A Pd atom occupying a Zn lattice site (PdZn) in cubic ZnS (substituted fraction x = 1/16) was studied in MS0, where its net spin magnetisation per cell equals 2 Bohr magnetons and its max. atomic spin moment ms equals 0.956 Bohr magnetons. Within MVS, the (0001) surface of Rh3In4 (space group R-3m) (21.7 Å film) is found to have a computed band gap of 0.00 eV. Y5SiTe5 (space group C2/m) was studied in r²SCAN, where its density of states N(E) averaged over approximately EF ± 0.4 eV equals 0.245 states/eV per atom. Ti4Ru (space group R-3m) was studied in r²SCAN, where its density of states N(E) averaged over approximately EF ± 0.2 eV equals 0.882 states/eV per atom. A Cd atom occupying a Sn lattice site (CdSn) in La3NiSn (space group P63/mmc) (substituted fraction x = 1/6) was studied in r²SCAN, where its density of states N(E) averaged over approximately EF ± 0.4 eV equals 0.998 states/eV per atom. Within HSE, a Nb atom occupying a Ti lattice site (NbTi) (site 2 of 3) in SrPb2Ti3O9 (space group Pm) (substituted fraction x = 1/6) is found to have a computed widest band gap in the vicinity of the Fermi level of 3.023 eV and a computed electronic gap between occupied and empty levels of 0.000 eV. Within MS2, HfZrTi2Al3 (space group Amm2) is found to have a computed band gap of 0.00 eV. A (100) slab of CoTeO3 (space group Pnma) (12.0 Å thin film) was studied in PBEsol+DMFT (remark: not the ground state), where its largest screened d-shell local moment in the paramagnetic phase equals 2.891 Bohr magnetons and its largest instantaneous d-shell magnetic moment equals 2.913 Bohr magnetons. The (010) surface of Ca2FeMoO6 (space group P21/c) (11.0 Å film) was studied in r²SCAN (remark: doubtful: it includes the strain energy of another functional's geometry), where its surface energy γ equals 1.23 J/m^2. Within HSE, a Zn atom occupying an In lattice site (ZnIn) (site 1 of 2) in In2Al4N3P3 (space group P1) (substituted fraction x = 1/4) is found to have a density of states N(E) averaged over approximately EF ± 0.4 eV of 0.087 states/eV per atom. Within GGA-PBEsol, the (010) surface of Co3Pt3Ni2 (space group Immm) (9.3 Å film) is found to have a work function Φ of 5.17 eV. Measurements on ZnTe (P63mc) find a volume of 27.59 Å³/atom (diffraction). Within Stillinger-Weber (force field), hexagonal ZnTe (space group P63mc) is found to have a mean atomic volume of 28.4 Å³ per atom.